formula  space group  system  theory  calculated band gap [eV]  experiment
BiSeO  I4/mmm  -1% uniaxial strain parallel to [001]  r²SCAN0  1.82  -
PtTiCa₂O₆  I4/m  -  evGW0@r²SCAN  2.98  -
Ga₂NaKSi₂  P4mm  -  PBEsol  0.00  -
Al₂GaN₃  Immm  -  MGGAC  3.98  Al2GaN3 (alloy, P63mc): band gap = 4.87 eV (film, optical transmittance and reflectance)
LaCsO₂  P6₃/mmc  -  RS-DDH  4.91  -
W₂SrBa₂O₉  R3̄m  shear strain of +2.25% between the [11̄00] and [0001] directions  SCAN0  5.12  -
AlGaSc  Pmma  -  HSE06  0.00  -
Ca3Pb6BiSb2  C2/m  on the lattice of Ca3In6BiSb2  r²SCAN  0.00  -
MnCoSi2  P4/mmm  -  optPBE-vdW  0.00  -
TiZrHfN₃  C2  -  r²SCAN+SOC  0.00  -
Zr₃S₂Se₄  R3  -  HSE06+D3  1.23  -
ZnYSi  I4₁md  cell parameters taken from LaZnSi  HSE06  0.00  -
fluorite-type barium fluoride  -  initially C2/m  MS2  7.16  band gap = 10.5 eV
Al₂GaLa₂Ge  P6̄m2  +0.5% biaxial strain parallel to (0001)  HSE06  0.00  -
AlKSe₂  C2  -  r²SCAN  3.27  -
GaYNa₂S₄  I4̄  -  HISS  4.55  -